{"formula": "Ag2CdGeS3Se", "sg": "Cm", "xc": "r²SCAN+SOC", "theoretical direct band gap [eV]": 0.769}
{"formula": "MgGeP2", "sg": "I-42d, no. 122", "xc": "M11", "theoretical direct band gap [eV]": 5.945, "lab value": "MgGeP2 (sphalerite, F-43m): band gap = 2.0 eV"}
{"formula": "vacancy-ordered double perovskite Cs2SnCl6", "xc": "HSE06", "theoretical direct band gap [eV]": 4.068, "lab value": "optical gap = 4.39 eV (powder, UV-vis absorption edge)"}
{"formula": "RbTlSn2Cl6", "sg": "R3, no. 146", "xc": "HSE06", "theoretical direct band gap [eV]": 3.954, "harmonic average of the effective mass of holes over crystal directions [m_e]": 0.807, "arithmetic mean of the Voigt and Reuss shear moduli [GPa]": 2.19, "Hill-averaged Young's modulus [GPa]": 5.64, "elastic modulus C11 [GPa]": 10.76, "elastic modulus C12 [GPa]": 6.19}
{"formula": "BaSeBr", "sg": "Immm, no. 71", "case": "keeping the BaSeI lattice", "xc": "PBE0", "theoretical direct band gap [eV]": 3.784}
{"formula": "LiLa2AuO2Se2", "sg": "P-4m2, no. 115", "xc": "revPBE0", "theoretical direct band gap [eV]": 2.912}
{"formula": "MgSn3O4", "sg": "Pmm2, no. 25", "xc": "HSE06", "theoretical direct band gap [eV]": 2.508, "harmonic average of the effective mass of holes over crystal directions [m_e]": 0.551}
{"formula": "GaAl2N3", "sg": "P3m1", "case": "-2% biaxial strain in the (0001) plane", "xc": "DD-r²SCANH", "theoretical direct band gap [eV]": 5.180, "lab value": "GaAl2N3 (alloy, P63mc): band gap = 4.87 eV (film, optical transmittance and reflectance)"}
{"formula": "rhombohedral BaTiO3", "case": "-1.6% isotropic strain within the (11-20) plane", "xc": "BEEF-vdW", "theoretical direct band gap [eV]": 2.871, "lab value": "unstrained BaTiO3 (tetragonal, P4mm): smallest direct gap = 3.13 eV (single crystal, 298 K, from k^2 extrapolation, optical absorption edge)"}
{"formula": "Mg2Pb2SnS5", "sg": "R3m, no. 160", "case": "P = 1 GPa", "xc": "PBEsol", "theoretical direct band gap [eV]": 0.603}
{"formula": "KGaH2", "sg": "Cmcm", "xc": "TM", "theoretical direct band gap [eV]": 1.252}
{"formula": "Ga3PAs2", "sg": "P3m1", "case": "+0.5% uniaxial strain along [0001]", "xc": "TASK", "theoretical direct band gap [eV]": 1.899}
{"formula": "NBrCl", "sg": "P-1, no. 2", "xc": "GW (G0W0@HSE06)", "theoretical direct band gap [eV]": 5.113}
{"formula": "HgIn2Se2", "sg": "R-3m, no. 166", "xc": "MN15", "theoretical direct band gap [eV]": 2.638}
{"formula": "Mg3STe2", "sg": "Imm2, no. 44", "xc": "HSE06", "theoretical direct band gap [eV]": 2.944}
{"formula": "Ca3ZnO4", "sg": "Cmmm", "xc": "DD-RSH-CAM", "theoretical direct band gap [eV]": 6.125}
{"formula": "Mg2SSe", "sg": "R-3m, no. 166", "xc": "MN12-SX", "theoretical direct band gap [eV]": 4.178}
{"formula": "In2GaAlP4", "sg": "Pm", "xc": "HSE06", "theoretical direct band gap [eV]": 1.780}
{"formula": "Ba2LuVO6", "sg": "Fm-3m, no. 225", "xc": "DSH", "theoretical direct band gap [eV]": 3.706}
{"formula": "B2PAs", "sg": "I-42d, no. 122", "case": "-3% strain applied along the [110] axis", "xc": "HSE06", "theoretical direct band gap [eV]": 1.738}
{"formula": "In6N5P", "sg": "P31m, no. 157", "xc": "r²SCAN0", "theoretical direct band gap [eV]": 1.437}
{"formula": "Ba2Lu2O5", "sg": "P4/mmm, no. 123", "case": "-3% isotropic strain within the (001) plane", "xc": "r2SCAN", "theoretical direct band gap [eV]": 2.393}
{"formula": "InSCl", "sg": "R3m, no. 160", "xc": "r²SCAN+D3(BJ)", "theoretical direct band gap [eV]": 2.443}
{"formula": "Tl2Pb2S3", "sg": "C2/m, no. 12", "case": "(001) biaxial strain, ε∥ = +2%, ε⊥ = 0", "xc": "HSE06", "theoretical direct band gap [eV]": 1.356}